Within MVS, Cu2InAlS2Se2 in C2 is found to have a computed electronic band gap of 1.49 eV.

CsKRb2Mg4P4 in I4mm (+1% biaxial strain in the (100) plane) was studied in DFT-LDA, where its computed electronic band gap equals 1.22 eV.

Within HSE, Ga3AlAsN3 in Pm is found to have a computed electronic band gap of 0.00 eV.

Pb2O3 (lead sesquioxide) in #148 was studied in HSE, where its computed electronic band gap equals 2.01 eV.

Within GGA-PBEsol, the lithium cadmium iodide Li2CdI4 in #111 (-1.2% biaxial strain in the (001) plane) is found to have a computed electronic band gap of 2.47 eV.

ordered MgS0.75Te0.25 in #160 was studied in r²SCAN, where its computed electronic band gap equals 1.85 eV.

the rhodium copper telluride RhCuTe4 in #10 (+0.8% uniaxial strain along [100]) was studied in HSE, where its computed electronic band gap equals 0.00 eV.

vacancy-ordered double perovskite cesium zirconium bromide in #225 was studied in r2SCANh, where its computed electronic band gap equals 3.86 eV. Experiment gives Cs2ZrBr6 (Fm-3m) an optical gap of 3.76 eV (nanostructure, UV-visible absorption onset).

Se (selenium) in #12 (at 3 GPa) was studied in MS2, where its computed electronic band gap equals 0.00 eV. Experimentally, Se (hexagonal selenium, P3121) at ambient pressure has a band gap of 1.8 eV (quoted experimental value).

Within GW (G₀W₀@r2SCAN), Ga2AlBSb4 in P-42m is found to have a computed electronic band gap of 0.49 eV.

the lithium silver bismuth bromide Li2AgBiBr6 in #146 (on the lattice of Li2AgBiCl6) was studied in r2SCAN+D3(BJ), where its computed electronic band gap equals 2.95 eV.

Within HSE, AlB7N8 in P3m1 (+1% biaxial strain in the (0001) plane, other dimensions held) is found to have a computed electronic band gap of 4.88 eV.

Within HSE, MgZn2O3 in P-3m1 is found to have a computed electronic band gap of 3.70 eV. When MgZn2O3 (alloy, P63mc) is measured, the band gap is 3.99 eV (film, optical transmission).

Within r2SCAN+D3(BJ), Ag4O3 in I41/amd is found to have a computed electronic band gap of 0.00 eV.

ZnIn4P4S in R3m was studied in HSE, where its computed electronic band gap equals 1.36 eV.

Within HSE, the Ti-V-Zn compound Ti2VZn in #65 is found to have a computed electronic band gap of 0.00 eV.

the potassium magnesium copper sulfide KMgCuS2 in #13 (at 4.5 GPa) was studied in HISS, where its computed electronic band gap equals 3.69 eV.

ordered Hf0.75Zr0.25S2 in #10 was studied in HSE, where its computed electronic band gap equals 1.30 eV.

Within HSE06+D3(BJ), HgSbS3 in Cmc21 is found to have a computed electronic band gap of 0.00 eV.

the beryllium cadmium oxide BeCdO2 in #122 was studied in N12-SX, where its computed electronic band gap equals 2.97 eV.

Li2ZnSiSe2S2 in #5 was studied in DSH, where its computed electronic band gap equals 4.64 eV.

Within HSE, the barium nickel arsenide BaNiAs2 in #63 is found to have a computed electronic band gap of 0.00 eV.

Within LDA (VWN), hexagonal gallium(II) sulfide is found to have a computed electronic band gap of 1.47 eV. As measured, it has a band gap of 2.53 eV (beta polytype, hexagonal, 300 K, photomodulated reflectance).

the cesium calcium lanthanum chloride CsCaLaCl6 in #149 (on the lattice of CsCaLaBr6) was studied in DSH, where its computed electronic band gap equals 9.28 eV.

In3GaSe2S2 in #160 (+2% biaxial strain in the (0001) plane) was studied in PBEsol+D3, where its computed electronic band gap equals 0.21 eV.

Within DFT-LDA, AgNO3 (silver nitrate) in #161 is found to have a computed electronic band gap of 1.45 eV.

Within DFT-LDA, anatase (titanium dioxide) (-0.8% biaxial strain in the (001) plane) is found to have a computed electronic band gap of 2.10 eV. When unstrained TiO2 (anatase, I41/amd) is measured, the band gap is 3.2 eV (bulk).

Within HSE, Rh3PtGa2 in P2/m (+3% biaxial strain in the (001) plane, other dimensions held) is found to have a computed electronic band gap of 0.00 eV.

Within HSE06+D3(BJ), HfSnS2Se2 in #8 (-1.5% uniaxial strain along [001]) is found to have a computed electronic band gap of 0.41 eV.

Within HSE12s+SOC, the Rh-Pt compound Rh5Pt in #123 is found to have a computed electronic band gap of 0.00 eV.

Within evGW0@PBEsol, Rb2TeBr4 in #139 (on the lattice of Rb2SeBr4) is found to have a computed electronic band gap of 4.16 eV.

the Ca-Au-In compound CaAu2In in #225 was studied in rSCAN, where its computed electronic band gap equals 0.00 eV.